N substituting for C in ScAlCO (R-3m) (1 in 8) was studied in r²SCAN, where its a-axis lattice constant equals 3.257 Å, its lattice parameter c equals 30.18 Å, its mean dopant-site bond length (CN = 3) equals 1.980 Å and its relative change in volume per atom equals -0.768 %. YAl4N5 (Immm) was studied in GGA-PBEsol, where its me* equals 0.44 mₑ. ScGeSbTe₄ (F222, orthorhombic) was studied in GGA-PBEsol, where its atomic volume equals 29 Å^3/atom. ordered PtPdGe₀.₅Si₀.₅ (Cm, monoclinic) was studied in GGA-PBEsol, where its electronic density of states near the Fermi level (within about 0.4 eV) equals 0.301 states/eV per atom. A (111)-oriented surface of K₂PdCl₆ (Fm3̄m, cubic) (17.2 Å thick film) was studied in r²SCAN, where its valence band maximum below the vacuum level equals 7.2 eV. Within HSE06+D3(BJ), a (112̄0)-oriented surface of ordered In₀.₂₅Ga₀.₂₅Al₀.₅P (R3m, rhombohedral) (3.9 Å thick film) is found to have a calculated band gap Eg of 2.8 eV. A substitutional Ge impurity at the Ga site (site 2 of 2) in ordered Ga₀.₅Al₀.₅As₀.₅Sb₀.₅ (Pm, monoclinic) (25% Ge substitution) was studied in PBE+D3(BJ), where its calculated highest occupied to lowest unoccupied eigenvalue gap equals 0.000 eV. Within PBE+D4, a (110)-oriented surface of beta-cristobalite SiO₂ (I4̄2d, tetragonal) (10.7 Å thick film) is found to have a valence band maximum below the vacuum level of 8.4 eV. Measurements on SiO2 (amorphous) find an ionisation energy of 9.4 eV. Bi substituting for Sn in SrSnS3 (Pnma) (1 in 8) was studied in GGA-PBEsol, where its a-axis lattice constant equals 8.066 Å, its cell parameter along the b axis equals 3.904 Å, its lattice parameter c equals 14.18 Å, its mean dopant-site bond length (CN = 6) equals 2.734 Å and its relative change in volume per atom equals 0.822 %. Within MACE-MPA-0+D3(BJ) (machine-learned potential), a (010)-oriented surface of ordered Sc₀.₅Al₀.₅N (C2/m, monoclinic) (7.6 Å thick film) is found to have a specific surface energy of 3.0 J m-2. AuAsP₂Se₇ (C2, monoclinic) was studied in PBE+D3(BJ), where its atomic volume equals 26 Å^3/atom. A substitutional S impurity at the N site (site 2 of 2) in δ-MoN (P6₃mc, hexagonal) (substituted fraction x = 1/16) was studied in GGA-PBE (remark: doubtful: it includes the strain energy of another functional's geometry), where its substitution energy E_sub equals 1.7 eV. A substitutional P impurity at the Sn site in ordered Ge₀.₅SiSn₀.₅C (I4̄m2, tetragonal) (substituted fraction x = 1/5) was studied in r²SCAN, where its electronic density of states near the Fermi level (within about 0.4 eV) equals 0.100 states/eV per atom. Within r²SCAN, a neutral Zn vacancy (site 1 of 2) in BeZn2S3 (P3m1) (24-atom cell) is found to have a mean outward displacement of first-shell atoms from the defect site of -0.084 Å and a maximum host-atom displacement Δr_max of 0.120 Å. A sheet of Sn2SeSTe2 was studied in GGA-PBE, where its mean distance to the closest neighbouring atom equals 2.750 Å, its separation of the outermost nuclei along the surface normal equals 3.646 Å, its a-axis lattice constant equals 7.857 Å, its cell parameter along the b axis equals 7.906 Å, its average distance from Se to its 3 nearest neighbors equals 2.749 Å and its average distance from S to its 3 nearest neighbors equals 2.632 Å. A (111)-oriented surface of RhAl₃ (Pm3̄m, cubic) (13.3 Å thick film) was studied in GGA-PBEsol, where its specific surface energy equals 0.8 J m-2. A (100)-oriented surface of Be₃Ni (I4/mmm, tetragonal) (7.8 Å thick film) was studied in GGA-PBE (remark: doubtful: it includes the strain energy of another functional's geometry), where its specific surface energy equals 2.3 J m-2. LiBaB₃S₆ (Cc, monoclinic) was studied in PBE+D3, where its atomic volume equals 22 Å^3/atom. Experimentally, it has a volume of 22.00 Å³/atom (diffraction). β-Ge3N4 (P63/m) was studied in HSE06+D3(BJ), where its calculated maximum gap around the Fermi energy equals 3.402 eV and its calculated highest occupied to lowest unoccupied eigenvalue gap equals 3.402 eV. Within GGA-PBEsol, a neutral vacant N site (site 4 of 4) in CrMoN₂ (P3m1, trigonal) (32-atom simulation cell) is found to have a mean outward displacement of first-shell atoms from the defect site of 0.054 Å and a maximum host-atom displacement Δr_max of 0.118 Å. Te substituting for I in β-AgI (P63mc) (1 in 18) was studied in PET-OMat-S+D3(BJ) (machine-learned potential), where its substitution energy E_sub equals 1.3 eV. Within revPBE+D3(BJ), a (100)-oriented surface of tetragonal GeO₂ (6.6 Å thick film) is found to have a calculated band gap Eg of 2.4 eV. In experiments on bulk GeO2 (rutile, P42/mnm), the band gap is 4.68 eV. Within PET-OMAD-S (machine-learned potential), TaWGe2Si2 (C2/m) is found to have a Hill shear modulus of 133.5 GPa and a polycrystalline Young's modulus (Hill) of 321.6 GPa. A (100)-oriented surface of ordered W₀.₅Mo₀.₅ (Cmmm, orthorhombic) (6.3 Å thick film) was studied in LDA (remark: doubtful: it includes the strain energy of another functional's geometry), where its specific surface energy equals 4.2 J m-2. A sheet of In6TeSe2S3 (Cm) (2 layers) was studied in PBE+D3(BJ), where its energy of cleavage equals 0.3 J m-2. VWSi₂C₄ (P3m1, trigonal) was studied in WC, where its electronic density of states near the Fermi level (within about 0.4 eV) equals 0.461 states/eV per atom. WMoC (P2₁2₁2, orthorhombic) was studied in PET-OMat-S (machine-learned potential) (remark: without LO-TO splitting), where its highest phonon wavenumber at q = 0 (without LO–TO splitting) equals 712 cm-1. HfNbSe₄ (P2/m, monoclinic) was studied in PBE+D3(BJ), where its atomic volume equals 22 Å^3/atom. A (001)-oriented surface of Au₂Ni₃Sn₂ (C2/m, monoclinic) (15.1 Å thick film) was studied in AM05, where its WF equals 4.2 eV. P substituting for O (site 1 of 4) in GeSi3O8 (P2/m) (6.25% P) was studied in HSE06@PBE, where its calculated maximum gap around the Fermi energy equals 1.357 eV, its calculated highest occupied to lowest unoccupied eigenvalue gap equals 1.314 eV, its net magnetic moment of the simulation cell (spin only) equals 1 Bohr magnetons and its maximum site-projected spin moment equals 0.288 Bohr magnetons. α-GaF₃ was studied in GGA-PBE, where its a-axis lattice constant equals 5.089 Å, its lattice parameter c equals 13.38 Å and its ρ_calc equals 4.207 g cm⁻³. In the lab, it shows a = 5.012, c = 12.99 Å (293 K, diffraction) and a density of 4.47 g/cm³ (rhombohedral). The (11-20) surface of CdZn4S5 (R3m) (7.7 Å film) was studied in GGA-PBE, where its EA equals 3.3 eV.